With r²SCAN, we obtain for Fe₆PtPdIr₂ [P4mm, tetragonal] (remark: not the ground state; doubtful: it relaxed to a cell whose proportions differ from the given one's by over 8%) a calculated band gap of 0.00 eV.

Calculations on Cs5AuO2Te [P4/mmm] (+0.75% uniaxial strain along [001]) with ωB97X yield a calculated band gap of 6.22 eV.

Calculations on Ta₃NbW₂C₃ [P3m1, trigonal] (ordering with P3m1 symmetry, 0% of pairs unlike) with PBEsol+DMFT yield a calculated band gap of 0.00 eV.

Calculations on ordered Zr₀.₇₅Ti₀.₂₅Se₂ [P4̄3m, cubic] with HSE yield a calculated band gap of 1.04 eV.

Calculations on CdPbAs₂ [Ama2, orthorhombic] with GAM yield a calculated band gap of 0.00 eV.

With DFT-LDA, we obtain for WIr7 [Fm-3m] a calculated band gap of 0.00 eV.

With PBEsol+DMFT, we obtain for La₃Ni₂S₆ [I4/mmm, tetragonal] ((001) in-plane biaxial strain of -2.4%) a calculated band gap of 0.00 eV.

Calculations on ε-Cu₃Sn [Pmmn, orthorhombic] with r2SCAN+SOC yield a calculated band gap of 0.00 eV. Measurements on Cu3Sn (phase not stated) find a band gap of 0 eV (a metal, no gap).

Calculations on RbMg₄P₃ [R3̄m, rhombohedral] with B3PW91 yield a calculated band gap of 2.38 eV.

Calculations on a two-dimensional structure of ZnBr₂ with r²SCAN yield a calculated band gap of 4.08 eV.

With DFT-LDA, we obtain for LaNiGa₃ [I4mm, tetragonal] (+1.5% [001] uniaxial strain) a calculated band gap of 0.00 eV.

With HSE, we obtain for Sn₄SiCGe₄ [P1, triclinic] a calculated band gap of 0.43 eV.

With rVV10, we obtain for C6H2Cl2O4 [P21/c] a calculated band gap of 0.90 eV.

With r²SCAN, we obtain for Ca₂Fe₂Pb₂C [C2/m, monoclinic] ((001) in-plane biaxial strain of -1.5%) a calculated band gap of 0.00 eV.

With DFT-LDA, we obtain for FePdCu₂ [I4̄m2, tetragonal] (120° spiral magnetic order) a calculated band gap of 0.00 eV.

Calculations on CsPbBr₃ [I4/mcm, tetragonal] with HSE yield a calculated band gap of 2.54 eV.

With HSE, we obtain for In₃PAs₂ [I4̄m2, tetragonal] a calculated band gap of 0.70 eV. Experiment gives In3PAs2 (alloy, F-43m) a band gap of 0.7 eV (0 K, transmission edge and photoluminescence).

Calculations on Pb₃SnSe₃Te [Amm2, orthorhombic] ((001) in-plane biaxial strain of -1%) with r²SCAN yield a calculated band gap of 0.00 eV.

Calculations on ordered Sc₂Ta₀.₅Nb₀.₅Co₃ [I4/mmm, tetragonal] with r²SCAN yield a calculated band gap of 0.00 eV.

With HSE, we obtain for AgInSn₅ [P4/mmm, tetragonal] a calculated band gap of 0.00 eV.

Calculations on Nb₂MoO₈ [Cmm2, orthorhombic] (-3.6% [010] uniaxial strain) with HSE yield a calculated band gap of 2.75 eV.

Calculations on MnZnGa₄O₈ [F4̄3m, cubic] ((111) in-plane biaxial strain of -2%) with PBEsol+DMFT yield a calculated band gap of 3.19 eV.

With DFT-LDA, we obtain for scheelite-type KTcO₄ ((001) in-plane biaxial strain of +1.6%) a calculated band gap of 3.41 eV.

Calculations on Ir5Au [Cmmm] (-1% biaxial strain in the (100) plane) with GGA-PBEsol yield a calculated band gap of 0.00 eV.